{"formula": "CdGeIn4O8", "sg": "#160", "xc": "GGA-PBEsol", "softest optical mode frequency at q = 0 (negative if unstable) [1/cm]": 81.02}
{"formula": "AuSn2Sb", "sg": "#166", "case": "+3% biaxial strain parallel to (0001), zero out-of-plane strain", "xc": "HSE", "calculated band-gap energy [eV]": 0.00}
{"formula": "CaYCo2Ge2", "sg": "#164", "xc": "PET-OMat-S (machine-learned potential)", "remark": "doubtful: it relaxed to a cell whose proportions differ from the given one's by over 8%", "formation energy per atom [eV atom⁻¹]": -0.46}
{"formula": "Sn4S5", "sg": "#87", "xc": "PET-OMAD-S (machine-learned potential)", "C44 [GPa]": 12.92, "Poisson's ratio νH in the Hill approximation": 0.325, "polycrystalline longitudinal elastic wave velocity vl [km s⁻¹]": 4.004, "transverse elastic wave velocity in the polycrystal [km s⁻¹]": 2.037, "Debye temperature (elastic) [K]": 236.7}
{"formula": "Sc2Te2Se", "sg": "#9", "case": "shear strain of +3% between the [010] and [001] directions", "xc": "optB88-vdW", "calculated band-gap energy [eV]": 0.49}
{"formula": "Mg2AlGa3O8", "sg": "R-3m", "xc": "MACE-MPA-0+D3(BJ) (machine-learned potential)", "transverse elastic wave velocity in the polycrystal [km s⁻¹]": 4.046, "Debye temperature (elastic) [K]": 619.2}
{"formula": "WTaS2Se2", "sg": "P-6m2", "xc": "rVV10", "calculated band-gap energy [eV]": 0.00}
{"formula": "2H-SiC", "sg": "#186", "case": "shear strain of +2.25% between the [11-20] and [1-100] directions", "xc": "mBEEF", "strain energy per atom [meV per atom]": 3.503, "tangential stress [GPa]": 4.868}
{"formula": "Pb6CdTe7", "sg": "I4/mmm", "xc": "GGA-PBEsol", "calculated min. direct gap [eV]": 0.754}
{"formula": "Hf4GaPb", "sg": "#97", "xc": "MACE-MPA-0 (machine-learned potential)", "remark": "without LO-TO splitting", "highest phonon wavenumber at q = 0 (without LO–TO splitting) [1/cm]": 180}
{"formula": "Au3Ag3Sn2", "sg": "#187", "xc": "HSE", "V/N [Å3/atom]": 19.0}
{"formula": "K4AuBr2Cl", "sg": "P2/m", "xc": "GGA-PBEsol", "Hill-averaged shear modulus GH [GPa]": 7.76, "Hill-averaged Young's modulus [GPa]": 19.88, "Poisson's ratio νH in the Hill approximation": 0.281, "polycrystalline longitudinal elastic wave velocity vl [km s⁻¹]": 2.769, "transverse elastic wave velocity in the polycrystal [km s⁻¹]": 1.528}
{"formula": "In3Ga3AlP7", "sg": "#160", "xc": "r²SCAN", "mh* (harmonic average over directions) [m_e]": 0.238}
{"formula": "Hf2TiTe6", "sg": "#164", "case": "biaxial ε∥ = -2%, (0001) plane", "xc": "HSE06+D3(BJ)", "calculated band-gap energy [eV]": 0.00}
{"formula": "tetragonal LaVO4", "xc": "r²SCAN", "V/N [Å3/atom]": 15.2, "experimental value": "LaVO4 (P21/c): volume = 13.90 Å³/atom (293 K, diffraction)"}
{"formula": "Ca2MgS3", "sg": "Immm", "xc": "MACE-MPA-0 (machine-learned potential)", "compression modulus [GPa]": 60}
{"formula": "In3P2As", "sg": "#8", "xc": "PET-MAD-S 1.6+D3(BJ) (machine-learned potential)", "compression modulus [GPa]": 64}
{"formula": "scheelite-type BaMoO4", "sg": "#88", "xc": "PET-OMAD-S (machine-learned potential)", "Hill-averaged shear modulus GH [GPa]": 24.10, "Hill-averaged Young's modulus [GPa]": 63.74, "C11 [GPa]": 92.12, "C12 [GPa]": 53.72, "C13 [GPa]": 42.67, "C33 [GPa]": 80.32}
{"formula": "Ba2Te2SeS", "sg": "#1", "case": "biaxial ε∥ = +1.2%, (001) plane", "xc": "HSE", "softest optical mode frequency at q = 0 (negative if unstable) [1/cm]": 32.74}
{"formula": "W2V3C5", "sg": "P-6m2", "xc": "GGA-PBEsol", "V/N [Å3/atom]": 9.6}
{"formula": "Pt4AgTi5", "sg": "#47", "xc": "HSE", "calculated band-gap energy [eV]": 0.00}
{"formula": "Ca3Sn", "sg": "Pm-3m", "xc": "r²SCAN", "softest optical mode frequency at q = 0 (negative if unstable) [1/cm]": 96.20}
{"formula": "MgZn4SSe4", "sg": "#160", "case": "under 3 GPa pressure", "xc": "GGA-PBEsol", "softest optical mode frequency at q = 0 (negative if unstable) [1/cm]": 29.79, "⟨ε∞⟩": 6.541, "directionally averaged long-wavelength refractive index": 2.558, "ne − no": -0.032}
{"formula": "Au3InSb", "sg": "#187", "xc": "MACE-MPA-0 (machine-learned potential)", "remark": "without LO-TO splitting", "highest phonon wavenumber at q = 0 (without LO–TO splitting) [1/cm]": 147}
{"formula": "K2PtBr4", "sg": "#123", "xc": "r²SCAN", "ρ [g/cm^3]": 4.141, "nearest-neighbor distance averaged over all atoms [angstrom]": 2.725, "a-axis lattice constant [angstrom]": 7.407, "unit-cell parameter c [angstrom]": 4.334, "Br-site bond distance averaged over the first neighbor shell [angstrom]": 2.454, "experimental value": "a = 7.35, c = 4.326 Å (cell quoted from ICSD 6063)"}
{"formula": "CdSnS2", "sg": "Amm2", "xc": "LDA", "electronic DOS in a window of about ±0.2 eV centered on the Fermi energy [states/eV per atom]": 0.261, "average band velocity magnitude at EF [10⁵ m/s]": 4.883}
{"formula": "VPt3", "sg": "#221", "case": "+3% uniaxial strain parallel to [001]", "xc": "r2SCAN+rVV10", "electronic DOS in a window of about ±0.2 eV centered on the Fermi energy [states/eV per atom]": 0.957, "average band velocity magnitude at EF [10⁵ m/s]": 2.877, "spin polarization P close to the Fermi level [%]": 62.40, "largest local magnetic moment (spin contribution) [μ_B]": 1.687, "strain energy per atom [meV per atom]": 9.783, "σ (uniaxial, tension positive) [GPa]": 7.112, "experimental value": "unstrained VPt3 (phase not stated): ordered moment = 1 μB (for V, 1.7 K, atomically ordered)"}
{"formula": "SnPb4Se4Te", "sg": "#160", "xc": "r²SCAN", "remark": "doubtful", "electron band mass [m_e]": 0.14}
{"formula": "Mo3S3Se2Te", "sg": "#156", "xc": "GFN1-xTB (tight binding)", "remark": "doubtful: it relaxed to a cell whose proportions differ from the given one's by over 8%", "calculated band-gap energy [eV]": 0.22}
{"formula": "Sr4SnTe5", "sg": "#139", "case": "-1.5% uniaxial strain parallel to [001]", "xc": "evGW0@PBEsol", "calculated band-gap energy [eV]": 1.28}
{"formula": "CuAl2-type AgIn2", "case": "biaxial ε∥ = -2%, (001) plane", "xc": "LAK", "electronic DOS in a window of about ±0.2 eV centered on the Fermi energy [states/eV per atom]": 0.358}
{"formula": "Cd2ZnSeSTe", "sg": "#44", "xc": "GGA-PBEsol", "ω_max(Γ) of the simulation cell [1/cm]": 276.2, "mixing energy relative to Cd2ZnS2Te and Cd2ZnSe2Te in the I-4m2 structure [meV per atom]": 3.170}